formula & space group & theory & electron-phonon coupling λ & measured \\
\hline
LuScAl2 & Fm-3m & linear response in PBEsol & 0.23 & - \\
Au7 Cs4 Sn2 & R-3m, rhombohedral & linear response in r²SCAN & 0.47 & - \\
half-Heusler MgNiBi & F-43m & linear response in PBEsol & 0.28 & - \\
RhAuZn2 & P4/mmm & linear response in r²SCAN & 0.16 & - \\
Hf2 S3 Zr3 & P-6m2, hexagonal & linear response in PBEsol & 0.40 & - \\
L12 Cu$_3$Au & Pm-3m, cubic & linear response in PBEsol & 0.14 & electron–phonon coupling constant 0.13 (ordered, 4.2 K, ordered (annealed) alloy, point-contact lambda derived from spectra, point-contact spectroscopy) \\
L10 PtZn & - & linear response in r²SCAN & 0.16 & - \\
TiBeSi & P63/mmc & linear response in PBEsol & 0.14 & - \\
ZrNb2 & I4/mmm & linear response in PBEsol & 1.39 & - \\
Cu1 Pt1 Zr4 & I422, tetragonal & linear response in PBEsol & 0.60 & - \\
Al2 Ba2 Ge1 Si1 & P-6m2, hexagonal & linear response in PBEsol & 1.27 & - \\
Mg2 Sc1 Y1 & Fm-3m, cubic & linear response in PBEsol & 0.34 & - \\
ScAu2Al & Fm-3m & linear response in r²SCAN & 1.39 & electron–phonon coupling constant 0.77 (by McMillan's formula, inverted McMillan formula from Tc and the Debye temperature) \\
Mg2PdB2 & P-6m2 & linear response in r²SCAN & 0.48 & - \\
As2 Be2 Na1 & P-3m1, trigonal & linear response in PBEsol & 0.62 & - \\
B6 Th1 & Pm-3m, cubic & linear response in PBEsol & 0.31 & - \\
Ba1 Pd1 Sn3 & I4mm, tetragonal & linear response in PBEsol & 0.33 & - \\
Cu1 H1 Rh1 & P4/mmm, tetragonal & linear response in PBEsol & 0.34 & - \\
H1 Pd1 & P4$_2$/mmc, tetragonal & linear response in PBEsol & 0.47 & - \\
Cu1 Hf2 & I4/mcm, tetragonal & linear response in PBEsol & 1.27 & - \\
Ga1 Zr2 & I4/mcm, tetragonal & linear response in r²SCAN & 0.56 & - \\
Na2 Ra1 & P6$_3$/mmc, hexagonal & linear response in PBEsol & 0.16 & - \\
Hg3 Li1 & P6$_3$/mmc, hexagonal & linear response in PBEsol & 0.72 & - \\
YRh3B2 & P6/mmm & linear response in PBEsol & 0.63 & - \\
MgCu2-type BaPd$_2$ & - & linear response in PBEsol & 0.11 & - \\
Ca1 H1 & P4/nmm, tetragonal & linear response in r²SCAN & 0.17 & - \\
La1 Zn2 & Imma, orthorhombic & linear response in PBEsol & 0.81 & - \\
Hg3 Sr1 & P6$_3$/mmc, hexagonal & linear response in PBEsol & 1.04 & - \\
Sc1 Th2 & I4/mmm, tetragonal & linear response in PBEsol & 0.57 & - \\
Ca2 Na1 & I4/mmm, tetragonal & linear response in PBEsol & 0.10 & - \\
C2 S1 Y2 & C2/m, monoclinic & linear response in PBEsol & 0.46 & - \\
Ca2Ge2Bi & P4/mbm & linear response in PBEsol & 0.30 & - \\